Task: estimate the PBEsol result for Cu3LiTe4Ti (space group P-43m, No. 215).
Answer: lowest zone-centre optic mode frequency (negative when imaginary) 57.28 cm-1, mean clamped-ion dielectric constant 9.658, static refractive index n(0) averaged over directions 3.108 and birefringence (ne − no) 0.000

Q: What does HSE12s give for InNi2Sn (space group P4/mmm, No. 123) (remark: without LO-TO splitting)?
A: The ω_max(Γ) is 195 cm-1.

Q: What does PBEsol give for Ag3CaGa2 (space group Cmmm, No. 65) (biaxially strained by -1% in the (001) plane)?
A: The DOS near EF (about ±0.2 eV) is 0.331 states/eV per atom, the E(ε) − E(0) is 1.715 meV/atom and the average of the two in-plane principal stresses (tension taken as positive) is -1.486 GPa.

Q: What does r²SCAN give for CN2Zn (space group R-3m, No. 166) (remark: doubtful)?
A: The hole effective mass (harmonic mean over directions) is 0.881 m_e.

Q: What does HSE06 give for NiRhScSi2 (space group I-4m2, No. 119)?
A: The DOS near EF (about ±0.2 eV) is 0.416 states/eV per atom, the Hill shear modulus is 81.36 GPa, the Hill-averaged Young's modulus is 210.4 GPa, the elastic constant C11 is 247.2 GPa, the elastic constant C12 is 115.1 GPa and the elastic constant C13 is 127.7 GPa.

Task: estimate the r2SCAN+D3(BJ)-ATM result for Al2In2N3P (space group Cm, No. 8) (+0.5% [001] uniaxial strain).
Answer: E(ε) − E(0) 0.200 meV/atom and uniaxial tensile stress (negative in compression) 0.855 GPa

Q: What does PBEsol give for ordered PbSe0.5S0.5 (space group P4/mmm, No. 123)?
A: The volume is 27.2 Å^3/atom.

Task: estimate the r²SCAN result for CuF6Pt (space group R-3, No. 148) (+1% [0001] uniaxial strain).
Answer: volume 12.1 Å^3/atom
In experiments on unstrained CuF6Pt (P-1), the volume is 12.28 Å³/atom (diffraction).

Q: What does PBEsol give for HfPd6Zn (space group P4/mmm, No. 123) (+1.5% biaxial strain in (001), no Poisson relaxation) (remark: without LO-TO splitting)?
A: The ω_max(Γ) is 201 cm-1.

Task: estimate the HISS result for Al3AsGa2P4 (space group Imm2, No. 44) (biaxially strained by -1.2% in the (010) plane).
Answer: calculated electronic band gap 2.36 eV

Q: What does PET-OMAD-S (machine-learned potential) give for AgAs2CdLa (space group P3m1, No. 156)?
A: The elastic constant C44 is 15.33 GPa, the isotropic Poisson ratio (VRH) is 0.342, the polycrystalline longitudinal elastic wave velocity vl is 3.729 km s⁻¹, the shear sound speed (polycrystalline) is 1.828 km s⁻¹ and the Debye temperature from elastic constants is 213.7 K.

Q: What does PBEsol give for Al3IrLa (space group I4mm, No. 107)?
A: The mass per unit volume is 6.911 g cm⁻³, the avg. NN distance rNN is 2.609 angstrom, the unit-cell parameter a is 4.274 angstrom, the length of lattice vector c is 10.84 angstrom and the average distance from the Al site to its first coordination shell is 2.636 angstrom.

Task: estimate the r²SCAN result for GeNiY (space group P63/mmc, No. 194) (remark: doubtful: it relaxed to a cell whose proportions differ from the given one's by over 8%).
Answer: DOS near EF (about ±0.2 eV) 0.930 states/eV per atom, Hill shear modulus 37.95 GPa, Hill-averaged Young's modulus 101.2 GPa, elastic constant C11 186.2 GPa, elastic constant C12 98.63 GPa and elastic constant C13 86.16 GPa

Q: What does PBEsol give for A15 Nb3Si?
A: The formation energy per atom is -0.42 eV/atom.

Q: What does optB88-vdW give for Hf2RuAu (space group Fm-3m)?
A: The formation energy per atom is -0.55 eV/atom.

Q: What does PBEsol give for Zn5S3Te2 (space group C2)?
A: The shear sound speed (polycrystalline) is 2.429 km s⁻¹ and the Debye temperature from elastic constants is 286.9 K.